First-principles data

Task: estimate the PBEsol result for MgHf2In3 (P4/mmm).
Answer: mean density of states in a window of roughly ±0.4 eV centred on EF 0.533 states/eV per atom

Q: What does r2SCAN+SOC give for a cadmium atom occupying an indium lattice site (Cd_In) (6-fold site) in Pd2In3 (P-3m1) (1 of 18 replaced)?
A: The mean density of states in a window of roughly ±0.4 eV centred on EF is 0.269 states/eV per atom.

Q: What does HSE06 give for NdPdPb2 (Cmcm)?
A: The mean density of states in a window of roughly ±0.4 eV centred on EF is 0.495 states/eV per atom, the degree of spin polarisation around EF is 28.71 % and the largest local spin magnetic moment μ_spin is 3.130 μB.

Task: estimate the PBEsol result for a neutral missing sulfur atom (v_S) (site 3 of 4) in Cd4SnS4Se (Cm) (30 atoms per supercell).
Answer: mean density of states in a window of roughly ±0.4 eV centred on EF 0.159 states/eV per atom

Task: estimate the PBEsol result for V substituting for W in D019 WIr3 (P63/mmc) (1 in 6).
Answer: mean density of states in a window of roughly ±0.4 eV centred on EF 0.537 states/eV per atom

Task: estimate the HSE06 result for V substituting for Ti (site 2 of 2) in Ca3LaTi4O12 (Pm) (1 in 8).
Answer: mean density of states in a window of roughly ±0.4 eV centred on EF 0.108 states/eV per atom, degree of spin polarisation around EF 41.91 %, net spin magnetic moment per cell 2.966 μB and largest local spin magnetic moment μ_spin 1.589 μB

Q: What does r2SCAN give for Lu2Pt (Pnma)?
A: The mean density of states in a window of roughly ±0.4 eV centred on EF is 0.808 states/eV per atom.

Q: What does vdW-DF2 give for MnPt5P (P4/mmm)?
A: The mean density of states in a window of roughly ±0.4 eV centred on EF is 0.447 states/eV per atom, the degree of spin polarisation around EF is 30.34 % and the largest local spin magnetic moment μ_spin is 3.841 μB.
In the lab, it shows an ordered moment of 3.051 μB (for Mn, 9 K, powder neutron diffraction).